tetragonal BaTiO₃ [P4mm]
functional: DFT-PBEsol
remark: doubtful
unit-cell edge length c: 4.069 angstrom
observed: a = 3.992, c = 4.032 Å (tetragonal perovskite)

Mg₆CdZnO₈ [P4/mmm]
functional: DFT-PBEsol
computed band gap: 1.15 eV

HfZrO₄ [P-4m2], +3.6% uniaxial strain along [001]
functional: DFT-PBEsol
computed lowest direct bandgap: 4.390 eV

MgVFeO₄ [Cmcm]
functional: PBE+U
maximum site-projected spin moment: 3.720 Bohr magnetons

layered hexagonal ScN, started as wurtzite
functional: MACE-MPA-0 (machine-learned potential)
Debye temperature ΘD from the average sound velocity: 646.6 K
observed: ScN (Fm-3m): Debye temperature = 721 K

HfZr₂Se₆ [I4/mmm]
functional: SCAN
computed band gap: 0.00 eV

AlF₃ [Pm-3m]
functional: DFT-PBEsol
atomic volume: 11.7 A^3/atom
observed: AlF3 (R-3c): volume = 10.90 Å³/atom (diffraction)

Hf₂Zr₂NbN₅ [Cm]
functional: DFT (LDA)
atomic volume: 11.2 A^3/atom